AM05 gives Li<sub>2</sub>BiSbTe<sub>4</sub> (No. 10) a calculated max. energy gap near E<sub>F</sub> of 0.846 eV and a calculated occupied-unoccupied gap of 0.846 eV.
DFT-HSE06 gives the neutral point defect Se<sub>Pb</sub> (site 1 of 2) in MgPb<sub>4</sub>Se<sub>5</sub> (No. 12) (30 atoms/cell) a calculated max. energy gap near E<sub>F</sub> of 0.819 eV and a calculated occupied-unoccupied gap of 0.819 eV.
DFT-HSE06 gives the point defect Br<sub>Te</sub> (4-fold site) in Tl<sub>2</sub>Te<sub>3</sub> (No. 12) (1 out of 18) a calculated max. energy gap near E<sub>F</sub> of 0.324 eV and a calculated occupied-unoccupied gap of 0.000 eV. When undoped Tl2Te3 (C2/c) is measured, the band gap is 0.7 eV (single crystal, conductivity and Hall effect).
optB86b-vdW predicts that the neutral point defect Se<sub>Tl</sub> (8-fold site) in Tl<sub>2</sub>SiSe<sub>3</sub> (No. 2) (36 atoms/cell) (remark: doubtful) has a calculated max. energy gap near E<sub>F</sub> of 1.087 eV. Measurements on undoped Tl2SiSe3 (phase not stated) find a band gap of 2.1 eV.
DFT-HSE06 gives the point defect Na<sub>Cd</sub> in Cu<sub>2</sub>CdGeS<sub>3</sub>Se (No. 8) (1 out of 4) a calculated max. energy gap near E<sub>F</sub> of 1.507 eV and a calculated occupied-unoccupied gap of 0.000 eV.
DFT-HSE06 predicts that the neutral point defect V<sub>P</sub> (site 3 of 5) in In<sub>7</sub>GaP<sub>5</sub>As<sub>3</sub> (No. 156) (48 atoms/cell) has a calculated max. energy gap near E<sub>F</sub> of 0.296 eV, a calculated occupied-unoccupied gap of 0.000 eV and a largest atomic spin magnetic moment of 0.110 μB.
DFT-HSE06 gives the point defect Zr<sub>Ag</sub> in chalcopyrite AgAlSe<sub>2</sub> (1 out of 10) (remark: doubtful: the moment doesn't fit the electron count, so bands are partly filled on this k-mesh) a calculated max. energy gap near E<sub>F</sub> of 1.897 eV, a calculated occupied-unoccupied gap of 0.000 eV, a M<sub>tot</sub> per cell of 2.75 μB and a largest atomic spin magnetic moment of 1.368 μB. Experiment gives undoped AgAlSe2 (chalcopyrite, I-42d) a band gap of 2.55 eV.
DFT-HSE06 gives the point defect I<sub>Se</sub> in MgBeSe<sub>2</sub> (No. 122) (1 out of 16) a calculated max. energy gap near E<sub>F</sub> of 3.201 eV and a calculated occupied-unoccupied gap of 0.000 eV.
DFT-HSE06 predicts that the point defect C<sub>O</sub> (site 1 of 2) in trirutile ZnTa<sub>2</sub>O<sub>6</sub> (doped with 8.33% carbon) has a calculated max. energy gap near E<sub>F</sub> of 1.884 eV, a calculated occupied-unoccupied gap of 1.884 eV and a M<sub>tot</sub> per cell of 2 μB. In experiments on undoped ZnTa2O6 (Pbcn), the band gap is 4.36 eV.
DFT-r2SCAN predicts that Ti substituting for Lu (7-fold site) in Lu3TaO7 (C2221) (1 in 12) (remark: doubtful) has a calculated max. energy gap near E<sub>F</sub> of 2.987 eV.
HSE12s gives the neutral point defect V<sub>S</sub> (next to 2 Mo and 1 W) in a sheet of WMoS<sub>2</sub>Te<sub>2</sub> (36 atoms/cell) a calculated max. energy gap near E<sub>F</sub> of 1.005 eV and a calculated occupied-unoccupied gap of 1.005 eV.
DFT-HSE06 gives the neutral point defect Al<sub>In</sub> (site 2 of 2) in ScIn<sub>2</sub>Al<sub>3</sub>N<sub>6</sub> (No. 8) (36 atoms/cell) a calculated max. energy gap near E<sub>F</sub> of 3.078 eV and a calculated occupied-unoccupied gap of 3.078 eV.
optB86b-vdW predicts that monoclinic As<sub>2</sub>Se<sub>3</sub> has a calculated max. energy gap near E<sub>F</sub> of 1.240 eV and a calculated occupied-unoccupied gap of 1.240 eV. Measurements on As2Se3 (P21/c) find a band gap of 1.8 eV.
TPSS predicts that wurtzite SiC has a calculated max. energy gap near E<sub>F</sub> of 2.227 eV and a calculated occupied-unoccupied gap of 2.227 eV. In experiments on SiC (P63mc), the band gap is 3.33 eV (2H, indirect).
RS-DDH gives the neutral point defect V<sub>Cl</sub> (site 4 of 6) in SbBrCl<sub>3</sub> (No. 1) (30 atoms/cell) (remark: doubtful) a calculated max. energy gap near E<sub>F</sub> of 2.034 eV.
DFT-HSE06 predicts that the point defect Ga<sub>Sn</sub> in AgBiSnS<sub>4</sub> (No. 74) (1 out of 4) has a calculated max. energy gap near E<sub>F</sub> of 0.721 eV and a calculated occupied-unoccupied gap of 0.000 eV.
DFT-HSE06 predicts that the point defect In<sub>Hg</sub> (site 1 of 2) in MgHg<sub>3</sub>Se<sub>4</sub> (No. 121) (1 out of 12) has a calculated max. energy gap near E<sub>F</sub> of 0.673 eV and a calculated occupied-unoccupied gap of 0.000 eV.
CAM-B3LYP gives the point defect N<sub>O</sub> in Ra<sub>2</sub>FeTaO<sub>6</sub> (No. 225) (1 out of 24) (remark: not the ground state) a calculated max. energy gap near E<sub>F</sub> of 5.050 eV, a calculated occupied-unoccupied gap of 5.050 eV, a M<sub>tot</sub> per cell of 19 μB and a largest atomic spin magnetic moment of 4.229 μB.
r2SCAN+rVV10 predicts that the point defect Cu<sub>Hg</sub> in BaPbHgO<sub>2</sub>Br<sub>2</sub> (No. 8) (1 out of 4) has a calculated max. energy gap near E<sub>F</sub> of 2.052 eV and a calculated occupied-unoccupied gap of 0.764 eV.
DFT-HSE06 gives TiO<sub>2</sub>-II (No. 60) a calculated max. energy gap near E<sub>F</sub> of 4.190 eV and a calculated occupied-unoccupied gap of 4.190 eV. As measured, TiO2 (Pbcn) has a band gap of 3.18 eV (powder, nanostructure, valence-loss EELS and UV-VIS diffuse reflectance).
DFT-HSE06 predicts that Bi<sub>2</sub>InO<sub>4</sub>F (No. 12) has a calculated max. energy gap near E<sub>F</sub> of 3.462 eV and a calculated occupied-unoccupied gap of 3.462 eV.
r2SCAN+D3(BJ) gives the neutral point defect V<sub>Cl</sub> in SrBiO<sub>2</sub>Cl (No. 11) (30 atoms/cell) a calculated max. energy gap near E<sub>F</sub> of 2.871 eV and a calculated occupied-unoccupied gap of 0.471 eV. In experiments on undoped SrBiO2Cl (Cmcm), the band gap is 3.5 eV (powder).
DFT (LDA) gives InAl<sub>3</sub>P<sub>2</sub>As<sub>2</sub> (No. 156) a calculated max. energy gap near E<sub>F</sub> of 1.400 eV and a calculated occupied-unoccupied gap of 1.400 eV.
DFT (LDA) predicts that hexagonal HgO has a calculated max. energy gap near E<sub>F</sub> of 1.399 eV and a calculated occupied-unoccupied gap of 1.399 eV. As measured, HgO (Pnma) has a band gap of 2.19 eV (powder, photoconductivity).